DFT results

InSc3N4 (Pmm2), +2% biaxial strain in the (001) plane; DFT (r2SCAN) (remark: doubtful); hole mass (harmonic mean over directions) 0.709 m_e
Ga4PSb3 (Pmm2), same cell size and shape as In4PSb3; PET-OMAD-S (machine-learned potential); shear modulus (Hill average) 22.60 GPa; Young's modulus (Hill average) 48.47 GPa; Poisson's ratio (Hill average) 0.072; longitudinal speed of sound in a polycrystal 3.346 km/s; transverse speed of sound in a polycrystal 2.272 km/s; elastic Debye temperature 232.3 K
Ge2CO6 (C222); PBEsol+D3; volume 13.0 Å³/atom
Mo2SSe3 (P3m1); HSE06@PBE; computed band gap 1.10 eV
Cd2MnTe3 (Cm), +2% uniaxial strain along [010]; DFT (LDA); largest spin moment on one atom 4.561 μB
NaPSe2 (C2/m); DFT (r2SCAN); hole mass (harmonic mean over directions) 1.255 m_e
rhombohedral Sb (R-3m); rSCAN (remark: doubtful); density of states within about 0.2 eV of the Fermi level 0.054 states/eV per atom
AlGa2N4Y (Pm); DFT-PBE; mean distance from the Y site to its 4 nearest neighbours 2.208 Å
CdO6Sn5 (Pm); r2SCAN+D3(BJ); density of states within about 0.4 eV of the Fermi level 0.084 states/eV per atom
Ni3Pd2RuSi3 (Amm2), +1.5% equibiaxial strain in (001); DFT-PBEsol; computed band gap 0.00 eV
GePt4Si3 (R3m); DFT-PBE; formation energy -0.46 eV/atom
Hf3TiO8 (Pmm2); WC; computed band gap 2.76 eV
HfMgO3 (P4mm), same cell size and shape as MgTiO3; optB88-vdW (remark: doubtful); hole mass (harmonic mean over directions) 1.443 m_e
AlCo2Fe (Cmmm), Cmmm-type order, 67% pairs of dissimilar atoms; PET-OMat-S (machine-learned potential); formation energy -0.34 eV/atom; vs experiment: AlCo2Fe (alloy, Pm-3m): formation enthalpy = -90 kJ/mol (298 K, high-temperature direct synthesis calorimetry)
V3B4 (Immm), +1.6% biaxial strain in the (001) plane; optB88-vdW; density of states within about 0.2 eV of the Fermi level 0.447 states/eV per atom; energy relative to the unstrained cell 8.316 meV/atom; mean in-plane stress, positive in tension 9.601 GPa
Co2NiPtSi4 (Pm); PET-OMat-S (machine-learned potential); formation energy -0.56 eV/atom